DFT results

When the neutral N self-interstitial (N_i) in Zr3N2S (#194) (48-atom supercell, elemental reference states) is calculated with LDA (remark: doubtful: it includes the strain energy of another functional's geometry), the defect formation energy is 0.9 eV.
We ran BEEF-vdW on a neutral Pb-on-Ba antisite defect (PbBa) in orthorhombic perovskite BaPbO3 (30-atom supercell, elemental reference states) (remark: doubtful: it includes the strain energy of another functional's geometry) and found that its defect formation energy is 3.9 eV.
When TaPd (#123) is calculated with WC (remark: without LO-TO splitting), the highest-frequency Γ mode without LO–TO splitting is 181 cm⁻¹.
We ran r²SCAN on a neutral As interstitial in Ga3Al2As3Sb2 (Imm2) (30-atom cell) (remark: doubtful) and found that its net spin magnetic moment per cell is 0.429 μB and its maximum local spin moment is 0.067 μB.
We ran r²SCAN on a (010)-oriented surface of Pd3Au4 (#71) (7.9 Å slab) and found that its γ_surf is 1.5 J/m2.
When the neutral In self-interstitial (In_i) in Sr3Ag2In9 (#12) (28-atom supercell, elemental reference states) is calculated with r²SCAN, the defect formation energy is 1.4 eV.
We ran LDA on Co substituting for V in VSe (Cmcm) (1 in 16) (remark: doubtful) and found that its net spin magnetic moment per cell is 0.116 μB and its maximum local spin moment is 2.100 μB.
We ran WC on CuCrS2 (#160) and found that its maximum local spin moment is 2.807 μB. When it is measured, the ordered moment is 2.37 μB (for Cr, by neutron diffraction).
When a neutral vacancy on the Zn sublattice (VZn) (site 1 of 3) in ordered Mg0.125Cd0.125Zn0.75S (#111) (32-atom simulation cell) is calculated with GGA-PBEsol (remark: doubtful), the net spin magnetic moment per cell is 0.394 μB and the maximum local spin moment is 0.050 μB.
When Pd3Pt2Ag3 (Amm2) is calculated with r²SCAN, the V/N is 16 Å3/atom.
We ran r2SCAN+SOC on the (010) surface of NaO2Br (P21/c) (5.7 Å film) and found that its conduction band minimum below the vacuum level is 2.1 eV.
When the (110) surface of Mg3La4Y (P4/mmm) (8.2 Å film) is calculated with r²SCAN, the nearest-neighbor distance averaged over all atoms is 3.363 angstrom, the distance between the top and bottom atomic planes of the slab is 5.598 angstrom and the minimum atomic pair distance r_min is 3.319 angstrom.
When Sr3Al2MoO9 (P-3m1) is calculated with HSE, the calculated maximum gap around the Fermi energy is 2.634 eV and the calculated E_LUMO − E_HOMO is 2.634 eV.
We ran MS-PBEl on a neutral vacancy on the Si sublattice (VSi) in W2Si (#140) (24-atom simulation cell) and found that its average DOS within approximately ±0.4 eV of the Fermi level is 0.621 states/eV per atom.
We ran r²SCAN on Mg2Cu3Ge (R-3m) and found that its average DOS within approximately ±0.4 eV of the Fermi level is 0.248 states/eV per atom.
When a (001)-oriented surface of TiTaGe (#139) (7.1 Å slab) is calculated with r2SCAN+SOC, the average DOS within approximately ±0.2 eV of the Fermi level is 0.680 states/eV per atom.